Computed values

C (carbon) (space group Ia-3, cubic), Ga_C, 1 out of 32 by r²SCAN → theoretical widest gap near the Fermi level 1.391 eV, theoretical gap between filled and empty levels 0.117 eV [measured: undoped C (diamond, Fd-3m): band gap 5.5 eV (bulk)]
Au3AgCu2Sn2 (space group Pm, monoclinic) by GGA-PBE → mean distance from Au to its 12 nearest neighbours 2.968 Å
C40 tantalum disilicide(0001) slab (space group P6222, hexagonal), film thickness 13.2 Å by r²SCAN+SOC → density of states within about 0.2 eV of the Fermi level 0.605 states/eV per atom
Ga2Sc2P3N (space group I4/mmm, tetragonal) by GGA-PBE → density 4.195 g/cm³, mean distance to the nearest neighbour 2.331 Å, lattice constant a 4.949 Å, lattice constant c 10.87 Å, mean distance from N to its 6 nearest neighbours 2.326 Å, mean distance from P to its 6 nearest neighbours 2.674 Å
SnMgO2 (space group P21/m) by GGA-PBEsol → theoretical widest gap near the Fermi level 1.739 eV, theoretical gap between filled and empty levels 1.739 eV
PbSiGe2 (space group P3m1, trigonal), neutral Vac_Ge (next to 1 Pb and 3 Si), relative to the pure elements, supercell of 32 atoms by LAK (remark: doubtful: it includes the strain energy of another functional's geometry) → formation energy 0.4 eV
GaSe (gallium(II) selenide) (space group P-6m2, hexagonal), I_Se (site 2 of 2), -0.75% (0001) epitaxial strain, dopant fraction 1/16 by PBE+D3(BJ) → lattice constant a 3.751 Å, lattice constant c 16.05 Å, mean distance from the doped site to its 3 nearest neighbours 2.788 Å, change in volume per atom 0.737 %
InSb (indium(III) antimonide), slab model of the (110) surface, roughly 9 angstroms thick by r²SCAN → electron affinity 3.8 eV
Pd2GeSi (space group Pmn21), (100) surface, 5.2 Å film by GGA-PBEsol → mean distance to the nearest neighbour 2.412 Å, distance between the film's outermost nuclei 3.373 Å, shortest distance between two atoms 2.371 Å
MnCo(110) slab (space group Pm-3m, cubic), film thickness 7.9 Å by optB86b-vdW → work function 4.9 eV
BiSbSeTe2 (space group R3m, rhombohedral), atomically thin sheet, 1L nanosheet by optB88-vdW → formation energy -0.2 eV/atom
Ti2WVO8 (space group Cm) by GGA-PBEsol (remark: doubtful: the cell and its end members may not have kept one structure) → energy of mixing from Ti3VO8 and W3VO8 in the Cm structure -15.29 meV/atom
ScZn2Te3H(11-20) slab (space group P-6m2, hexagonal), film thickness 7.8 Å by GGA-PBEsol → distance between the film's outermost nuclei 7.260 Å, shortest distance between two atoms 1.959 Å
MoSTe (space group R3m), sheet, 2 layers by LDA (remark: doubtful) → ionization potential 6.1 eV
Zn2SSe (space group P-4m2, tetragonal), neutral S_Se, simulation box of 32 atoms by r²SCAN → mean outward shift of the defect site's first shell of neighbours -0.088 Å, largest shift of a host atom 0.088 Å
rock-salt magnesia(110) slab, film thickness 10.4 Å by r²SCAN+D4 (remark: doubtful: it includes the strain energy of another functional's geometry) → surface energy 2.6 J/m2 [measured: MgO (Fm-3m): mean surface energy 1 J/m² (298 K)]
Te8Se(100) slab (space group C2, monoclinic), film thickness 11.1 Å by GGA-PBEsol → ionization potential 4.8 eV
Sc2GaAlO6 (space group R3, rhombohedral) by r²SCAN → volume 10 Å³/atom
CuIn2O4 (space group I41/amd, tetragonal) by GGA-PBEsol → density of states within about 0.4 eV of the Fermi level 0.529 states/eV per atom, spin polarisation near the Fermi level -68.60 %, largest spin moment on one atom 0.594 μB
ZrTaNb2N4 (space group P3m1), Bi substituting for Nb (site 1 of 2), under -2.4% of biaxial strain in the (0001) plane, 1 in 8 by LDA (remark: doubtful) → lattice constant c 11.31 Å
In3GaO6 (space group R3, rhombohedral) by GGA-PBEsol → lattice constant a 5.392 Å, lattice constant c 14.23 Å
Ti2CSi (space group Imm2), (100) surface, 8.8 Å film by GGA-PBEsol → work function 4.1 eV
wurtzite SiGe(11-20) slab, 3.9 Å layer with hydrogen surface passivation by GGA-PBE → theoretical band gap 3.0 eV [measured: Si0.5Ge0.5 (alloy, amorphous): optical gap 1.43 eV (film, hydrogenated a-Si,Ge:H, about 50 at.% Ge, magnetron sputtered, Tauc plot)]
AgCd(11-20) slab (space group P-6m2, hexagonal), film thickness 6.0 Å by GGA-PBEsol → surface energy 0.9 J/m2
TaNbS2Se2 (space group Cm), sheet, 2 layers by rev-vdW-DF2 → work function 6.0 eV
Sb4Se3Te3 (space group C2/m, monoclinic), atomically thin sheet, number of layers: 2 by HSE → theoretical band gap 0.6 eV [measured: bulk Sb2Se1.5Te1.5 (alloy): optical gap 0.09 eV (optical properties)]
MgI2 (magnesium diiodide), neutral Vac_Mg in a sheet, supercell of 36 atoms, under iodine-rich conditions by GGA-PBEsol → formation energy 1.3 eV
K2ClBr (space group R-3m, rhombohedral) by PBE+D4 → theoretical band gap 4.5 eV
WMoS3Se (space group P3m1, trigonal), neutral Se_Mo, relative to the pure elements, supercell of 24 atoms by PET-OMat-S+D3(BJ) (machine-learned potential) → formation energy 5.3 eV
Pb2GeSi3C3Sn3 (space group Cm) by GGA-PBE → formation energy 0.6 eV/atom
In2BAs3 (space group P3m1, trigonal), Ge_B, +3% biaxial strain in the (0001) plane (indexed on the ordered cell), 1 in 4 by GGA-PBE (remark: doubtful: the cells may differ in a second way, such as a distortion that only some of them made, so their differences needn't come from the stated change) → density of states within about 0.4 eV of the Fermi level 0.146 states/eV per atom
NaBiS2 (sodium bismuth disulfide) (space group R-3m, rhombohedral), neutral Vac_Na, simulation box of 28 atoms by HSE06+D3(BJ) → theoretical widest gap near the Fermi level 1.860 eV, theoretical gap between filled and empty levels 0.178 eV, net spin moment of the cell 1 μB, largest spin moment on one atom 0.048 μB [measured: NaBiS2 (alloy, Fm-3m): band gap 1.4 eV (nanostructure, optical absorption)]